Calculated properties

Compound	Symmetry	Case	Functional	Volume [Å³ per atom]	observed
RbPH	P1	-	AM05	29.1	-
antiperovskite Ca3SnO	Pm-3m	at 0.5 GPa	r²SCAN50	22.1	Ca3SnO (Pm-3m) at ambient pressure: volume = 22.59 Å³/atom (diffraction)
WNb5C3N3	No. 156	-	PET-OMat-S (machine-learned potential)	11.3	-
ZrAl2BaO6	No. 14	-1.2% equibiaxial strain in (001)	DFT (PBEsol)	13.4	-
AuTiB	No. 164	-	r2SCAN meta-GGA	13.1	-
MoTaN	No. 129	-2% [001] uniaxial strain	r2SCAN meta-GGA	12.3	unstrained MoTaN (P4/nmm): volume = 12.34 Å³/atom (diffraction)
PbVO2	No. 166	-	HSE06 hybrid DFT	14.4	-
9R-barium germanate	-	-	BLYP	14.4	-
PtZnO3	No. 65	-	r2SCAN meta-GGA	11.2	-
Zn4O3S	No. 121	+1.6% [110] uniaxial strain	PET-OMat-S (machine-learned potential)	14.1	-
Zn3Hg4Te7	No. 160	R3m ordering, 29% unlike pairs	PET-OMAD-S (machine-learned potential)	31.7	-
Cr5CuSe8	No. 216	-	DFT (PBEsol)	19.7	-
rubidium uranate	No. 139	-	r2SCAN meta-GGA	19.0	-
AlGa2P3	No. 156	-	DFT (PBEsol)	20.2	-
CdCaOS	No. 186	+1.5% [0001] uniaxial strain	r2SCAN meta-GGA	19.8	-
Bi2CN2O2	No. 164	-	DFT (PBEsol)	15.5	-